First-principles data

When HfZr2S2Te3Se (P1, #1) is calculated with r2SCAN+D3(BJ), the calculated energy gap is 0.0 eV.
We ran PBEsol on strontium indate (SrIn2O4) (Ama2, #40) (under biaxial strain of -0.75% in the (001) plane) and found that its calculated energy gap is 1.3 eV. As measured, unstrained SrIn2O4 (tunnel structure, Pnma) has a band gap of 3.6 eV.
When HgGe2SnS4 (Cmmm, #65) is calculated with rMS-RPBEl, the calculated energy gap is 0.0 eV.
We ran HSE06 on zinc-blende Si0.5Ge0.5 (F-43m, #216) (under uniaxial strain of -3.6% in the [001] direction) and found that its calculated energy gap is 0.5 eV. Experiment gives Si0.5Ge0.5 (alloy, amorphous) an optical gap of 1.43 eV (film, hydrogenated a-Si,Ge:H, about 50 at.% Ge, magnetron sputtered, Tauc plot).
When Ge3S4Te2 (P-3m1, #164) is calculated with mBEEF, the calculated energy gap is 0.0 eV.
We ran optPBE-vdW on CoIrPt4Al8 (C2/m, #12) (under biaxial strain of -1.6% in the (010) plane) and found that its calculated energy gap is 0.0 eV.
We ran vdW-DF3-opt2 on HfWTi2Si4 (Pmm2, #25) (under 3 GPa pressure) and found that its calculated energy gap is 0.0 eV.
When Ti3AlN2 (P63/mmc, #194) is calculated with PBEsol+DMFT, the calculated energy gap is 0.0 eV.
We ran HSE06 on La2Rh4PdBi3 (P-4m2, #115) and found that its calculated energy gap is 0.0 eV.
When Pd5Ni4 (I4/mmm, #139) is calculated with PBEsol, the calculated energy gap is 0.0 eV.
When Hf3NbCN2 (Imm2, #44) is calculated with rSCAN, the calculated energy gap is 0.0 eV.
When CH8N4O4Te (P-1) (-2% biaxial strain in the (100) plane) is calculated with RS-DDH, the calculated energy gap is 6.2 eV.
When Hf3Co8Cu (R3m, #160) is calculated with PBEsol, the calculated energy gap is 0.0 eV.
When Na2FeC5N6H4O3 (Pnnm, #58) (under biaxial strain of -3% in the (001) plane) is calculated with DSH, the calculated energy gap is 6.0 eV. Measurements on unstrained Na2FeC5N6H4O3 (Pnnm) find an optical gap of 2.45 eV (single crystal, along a, 100 K, polarized absorption).
When SrAg2S2 (I4/mmm, #139) is calculated with rMGGAC, the calculated energy gap is 1.4 eV.
We ran vdW-DF-C09 on inverse Heusler Ti2FeGa (F-43m, #216) (ε = +2.4% along [111], all other strain components zero) and found that its calculated energy gap is 0.0 eV.